Experiment gives InN (F-43m) a band gap of 0.61 eV (zincblende, direct). When InN (F-43m) is calculated with HSE06, the theoretical smallest direct gap is 0.355 eV.

Experiment gives LaAlO3 (perovskite, R-3c) a band gap of 5.6 eV. When cubic LaAlO3 is calculated with HSEsol, the theoretical smallest direct gap is 4.910 eV.

Experimentally, Cd0.5Zn0.5S0.5Se0.5 (wurtzite, P63mc) has a band gap of 2.43 eV (film, 300 K, optical transmission). When trigonal ordered Cd0.5Zn0.5S0.5Se0.5 (P3m1) (+2.4% biaxial strain in the (0001) plane, other dimensions held) is calculated with HSE06@PBE, the theoretical smallest direct gap is 1.879 eV.

We ran SCAN on a 2D sheet of ordered In0.5Ga0.5Se (-1.6% uniaxial strain in its plane, at right angles to a shortest lattice vector) and found that its theoretical smallest direct gap is 1.903 eV.

When a 2D sheet of Bi2Te2Se is calculated with PBEsol, the theoretical smallest direct gap is 1.179 eV.

We ran HSE06 on a 2D sheet of BiSBr and found that its theoretical smallest direct gap is 2.568 eV.

We ran GLLB-SC on a 2D sheet of As2Te3 (+4.8% biaxial strain in its plane) and found that its theoretical smallest direct gap is 0.823 eV.

Experiment gives MgZn2O3 (alloy, P63mc) a band gap of 3.99 eV (film, optical transmission). We ran PBEsol on orthorhombic MgZn2O3 (Cmc21) and found that its theoretical smallest direct gap is 1.233 eV.